Calculated properties

rhombohedral P (phosphorus) (space group R3̄m, #166) | r2SCAN+rVV10, harmonic | lowest zone-centre optical mode frequency calculated with r2SCAN (negative if imaginary) 50 cm-1 | r2SCAN wavenumber of the highest optical mode at Γ excluding the non-analytical term 449 cm-1 | lowest cell-doubling phonon frequency (r2SCAN, negative if imaginary) 24 cm-1 | r2SCAN imaginary soft-mode frequency (most negative value, 0 if none) 0 cm-1 | ω_max (r2SCAN) 451 cm-1 | mean vibrational frequency from the r²SCAN functional 259 cm-1 [experiment: P (orthorhombic A17 black phosphorus, Cmce): highest zone-centre phonon = 467 cm⁻¹ (Raman)]
LiIrH8 (space group I-4) | r2SCAN+D4, harmonic | lowest zone-centre optical mode frequency calculated with r2SCAN (negative if imaginary) 131 cm-1 | r2SCAN wavenumber of the highest optical mode at Γ excluding the non-analytical term 2260 cm-1 | lowest cell-doubling phonon frequency (r2SCAN, negative if imaginary) 29 cm-1 | r2SCAN imaginary soft-mode frequency (most negative value, 0 if none) 0 cm-1 | ω_max (r2SCAN) 2262 cm-1 | mean vibrational frequency from the r²SCAN functional 944 cm-1
Pd3S4Cl2 (space group C2/m) | r2SCAN+rVV10, harmonic | lowest zone-centre optical mode frequency calculated with r2SCAN (negative if imaginary) 42 cm-1 | r2SCAN wavenumber of the highest optical mode at Γ excluding the non-analytical term 442 cm-1 | lowest cell-doubling phonon frequency (r2SCAN, negative if imaginary) -10 cm-1 | r2SCAN imaginary soft-mode frequency (most negative value, 0 if none) -10 cm-1 | ω_max (r2SCAN) 446 cm-1
rhombohedral CsTl₃F₄ (space group R3m, #160) | r2SCAN, harmonic | lowest zone-centre optical mode frequency calculated with r2SCAN (negative if imaginary) 23 cm-1 | r2SCAN wavenumber of the highest optical mode at Γ excluding the non-analytical term 183 cm-1 | lowest cell-doubling phonon frequency (r2SCAN, negative if imaginary) 11 cm-1 | ω_max (r2SCAN) 289 cm-1
tetragonal Ac₂ThO₄I₂ (space group I4/mmm, #139) | r2SCAN+rVV10, harmonic | lowest zone-centre optical mode frequency calculated with r2SCAN (negative if imaginary) 46 cm-1 | r2SCAN wavenumber of the highest optical mode at Γ excluding the non-analytical term 558 cm-1 | lowest cell-doubling phonon frequency (r2SCAN, negative if imaginary) 15 cm-1 | r2SCAN imaginary soft-mode frequency (most negative value, 0 if none) 0 cm-1 | ω_max (r2SCAN) 558 cm-1 | mean vibrational frequency from the r²SCAN functional 219 cm-1
KBaRuH7 (space group P-421m) | r2SCAN, harmonic | lowest zone-centre optical mode frequency calculated with r2SCAN (negative if imaginary) 59 cm-1 | r2SCAN wavenumber of the highest optical mode at Γ excluding the non-analytical term 2094 cm-1 | lowest cell-doubling phonon frequency (r2SCAN, negative if imaginary) 23 cm-1 | r2SCAN imaginary soft-mode frequency (most negative value, 0 if none) 0 cm-1 | ω_max (r2SCAN) 2096 cm-1 | mean vibrational frequency from the r²SCAN functional 759 cm-1
orthorhombic ClF₅ (chlorine pentafluoride) (space group Pnma, #62) | r2SCAN+rVV10, harmonic | lowest zone-centre optical mode frequency calculated with r2SCAN (negative if imaginary) -21 cm-1 | r2SCAN wavenumber of the highest optical mode at Γ excluding the non-analytical term 751 cm-1 | lowest cell-doubling phonon frequency (r2SCAN, negative if imaginary) -21 cm-1 | r2SCAN imaginary soft-mode frequency (most negative value, 0 if none) -21 cm-1 | ω_max (r2SCAN) 809 cm-1
monoclinic CaYAlO₄ (CALYO) (space group C2/m, #12) | r2SCAN, harmonic | lowest zone-centre optical mode frequency calculated with r2SCAN (negative if imaginary) 129 cm-1 | r2SCAN wavenumber of the highest optical mode at Γ excluding the non-analytical term 816 cm-1 | lowest cell-doubling phonon frequency (r2SCAN, negative if imaginary) 4 cm-1 | r2SCAN imaginary soft-mode frequency (most negative value, 0 if none) 0 cm-1 | ω_max (r2SCAN) 874 cm-1 | mean vibrational frequency from the r²SCAN functional 369 cm-1